First-principles data

| compound | space group | case | experiment | theory | remark | result |
|---|---|---|---|---|---|---|
| Sn4SiCGe4 | P1, triclinic | at 1 GPa | - | HSE | - | computed bandgap energy 0.54 eV |
| KAlSe2 | I4/mcm, tetragonal | - | - | PBEsol+D3(BJ) | without LO-TO splitting | maximum zone-center phonon frequency (no LO-TO splitting) 412 cm^-1 |
| YbAu3B2 | P6/mmm, hexagonal | - | - | HSE | - | density of states N(E) averaged over approximately E_F ± 0.2 eV 0.360 states/eV per atom |
| Sr2CdZnO2S2 | P3m1, trigonal | - | - | r²SCAN | - | hole effective mass m_h* harmonically averaged over directions 0.623 mₑ; G_VRH 29.69 GPa; modulus of elasticity (Hill average) 77.59 GPa; C11 111.6 GPa; C12 51.32 GPa |
| SnSiAs2 | I-42d, tetragonal | - | - | GGA-PBEsol | - | average volume per atom 23.2 Å³ per atom |
| In4P2BiSb | Pm, monoclinic | Pm-ordered, unlike-pair fraction 83% | - | GGA-PBEsol | - | average volume per atom 30.5 Å³ per atom |
| CaZrNb2O8 | I-4m2 | +4.5% shear strain between [110] and [001] | - | GGA-PBEsol | - | median optical transition energy 7.432 eV; total energy per atom referenced to zero strain 2.202 meV atom⁻¹; shearing stress (τ) 1.155 GPa |
| CH6N4O4 | P21/c, monoclinic | - | a = 3.701, b = 13.875 Å (single crystal, 296 K, single-crystal X-ray diffraction, on the paper's own axes) | HSE06+D3 | - | a 3.625 Å; lattice parameter b 13.71 Å; c-axis lattice parameter 10.75 Å; D_calc 1.745 g/cc; average nearest-neighbor distance 1.123 Å; conventional unit-cell parameter β 100.2 deg |
| ScPt7 | Fm-3m, cubic | - | - | r²SCAN | - | a 7.931 Å; D_calc 18.78 g/cc; average nearest-neighbor distance 2.804 Å |
| Sn3S | P6322, hexagonal | - | - | mBEEF | doubtful | density of states N(E) averaged over approximately E_F ± 0.2 eV 0.443 states/eV per atom |
| C4H16B5NO11 | P1, triclinic | (001) biaxial strain, ε = +1.5% | - | HSE12 | - | computed bandgap energy 7.68 eV |
| NbFe2Ni8 | C2/m, monoclinic | - | - | GGA-PBEsol | - | net magnetic moment μ 0.68 μ_B/atom |